With r²SCAN, we obtain for Na2Sr2NI3 (R-3m) a volume of 29.5 Å³ per atom.
Measurements on AuLaSb (P63/mmc) find a volume of 26.13 Å³/atom (295 K, diffraction). Calculations on hexagonal AuLaSb (P6<sub>3</sub>/mmc) with r²SCAN yield a volume of 27.1 Å³ per atom.
Calculations on triclinic SnAu<sub>2</sub>F<sub>8</sub> (P-1) with r2SCAN+rVV10 yield a volume of 14.2 Å³ per atom.
With r²SCAN, we obtain for trigonal LiSbSe<sub>2</sub> (P-3m1) a volume of 23.4 Å³ per atom.
Calculations on orthorhombic AuCs<sub>2</sub>Br<sub>4</sub> (Cmmm) with r2SCAN+rVV10 yield a volume of 37.7 Å³ per atom.
Calculations on monoclinic V<sub>3</sub>Cs<sub>5</sub>F<sub>11</sub> (C2/m) with r2SCAN+U yield a volume of 19.9 Å³ per atom.
Calculations on orthorhombic Fe<sub>4</sub>Mn<sub>2</sub>Cs<sub>3</sub>As<sub>6</sub> (Immm) with r²SCAN yield a volume of 25.2 Å³ per atom.
Calculations on EuYbAs (R3m) with r²SCAN yield a volume of 33.8 Å³ per atom.